First-principles data

| crystal | symmetry | case | experiment | functional | remark | result |
|---|---|---|---|---|---|---|
| Al4Ga2AuLa | No. 123 | - | - | DFT (LDA) | - | DOS within ~0.4 eV of EF 0.264 states/eV per atom |
| Ga2In3P2Sb3(11-20) | No. 160 | 4.3 Å film | - | DFT-HSE06 | - | ionization potential 5.5 eV |
| Al4CuPdY2(010) | No. 38 | 8.5 Å film | - | DFT-PBEsol | - | surface energy 1.6 J/m² |
| RhRuBa2Ge2 | No. 115 | neutral vacancy on the rhodium sublattice, 24-atom cell | - | DFT-PBEsol | - | DOS within ~0.4 eV of EF 0.669 states/eV per atom |
| Pd13Ag3 | Amm2 | neutral Pd vacancy (site 3 of 7), 32-atom cell, Pd-rich | - | AM05 | doubtful: it includes the strain energy of another functional's geometry | ΔEf 1.8 eV |
| Pd6Pt2V | No. 69 | - | - | DFT-HSE06 | - | DOS within ~0.4 eV of EF 0.712 states/eV per atom |
| MnAl12 | Im-3 | In substituting for Al, 1 in 24 | - | r2SCAN+SOC | - | substitution energy 0.7 eV |
| Rb2SiAs2 | No. 72 | neutral interstitial silicon, 30-atom cell, from the pure elements | - | DFT-PBEsol | - | ΔEf 1.8 eV |
| HfBi2FeO6 | No. 14 | lead-on-bismuth substitution, 1 in 8 | - | r2SCAN+rVV10 | doubtful: it includes the strain energy of another functional's geometry | substitution energy -0.8 eV |
| Zn2Sc | No. 194 | neutral scandium on the zinc site (12-fold site), 36-atom cell, Zn-rich | - | vdW-DF3-opt2 | doubtful: it includes the strain energy of another functional's geometry | ΔEf 1.7 eV |
| In3AlMo2Sc | No. 42 | - | - | DFT-HSE06 | - | DOS within ~0.4 eV of EF 0.407 states/eV per atom; GH 66.26 GPa; Young's modulus (Voigt–Reuss–Hill average) 169.5 GPa; largest normal-mode wavenumber at the simulation cell's Brillouin-zone center 319.2 cm^-1; excess enthalpy over a mechanical mixture of I4/mmm ScMo2Al4 and I4/mmm ScMo2In4 19.56 meV per atom; isotropic Poisson ratio (VRH) 0.279 |
| Al2GaIn3As6 | No. 8 | neutral vacancy on the aluminum sublattice (site 1 of 2), 36-atom cell | - | DFT-PBEsol | doubtful: the moment doesn't fit the electron count, so bands are partly filled on this k-mesh | net spin magnetic moment per cell 0.638 μ_B; largest local spin magnetic moment μ_spin 0.069 μ_B |
| Ge3Se2Te(010) | No. 11 | 10.1 Å film | - | WC | - | electron affinity 4.4 eV |
| Pd3Sb2S2 | No. 199 | neutral vacancy on the antimony sublattice, 28-atom cell, from the pure elements | - | rSCAN | doubtful: it includes the strain energy of another functional's geometry | ΔEf 0.5 eV |
| Ni2P2O7(110) | No. 12 | 14.9 Å film | - | DFT-r2SCAN | not the ground state | ionization potential 7.0 eV |
| In7GaTe3Se5 | P3m1 | As substituting for Se (site 2 of 5), 1 in 15 | - | r2SCAN+D3(BJ) | doubtful: the moment doesn't fit the electron count, so bands are partly filled on this k-mesh | net spin magnetic moment per cell 0.556 μ_B; largest local spin magnetic moment μ_spin 0.116 μ_B |
| ZrMgN2(101) | No. 141 | 12.0 Å film | - | DFT (LDA) | - | surface energy 1.8 J/m² |
| InPd | - | (001)-oriented film, about 10 Å thick, with Sn for the outermost In | - | DFT-r2SCAN | - | calculated bandgap energy 0.0 eV |
| MnFe2PdNi2 | P4/mmm | - | - | DFT-PBEsol | - | V/N 12 Å3/atom |
| MnNi5 | P-62m | (10-10) surface, 11.1 Å film | - | DFT-HSE06 | - | E_vac − EF 4.0 eV |
| Pd2Cu2Sn | C2/m | (110) surface, 10.1 Å film | - | DFT-HSE06 | - | E_vac − EF 4.4 eV |
| GaIr4Y2Ge3 | No. 115 | neutral vacancy on the yttrium sublattice, 30-atom cell | - | r2SCAN+SOC | - | DOS within ~0.4 eV of EF 0.431 states/eV per atom |
| LaI3 | Cmcm | sheet, 2 layers | bulk LaI3 (Cmcm): band gap = 3.3 eV | rVV10 | - | calculated bandgap energy 1.9 eV |
| Ni4NbP2(001) | No. 136 | 3.5 Å film | - | DFT-HSE06 | doubtful: it includes the strain energy of another functional's geometry | surface energy 2.1 J/m² |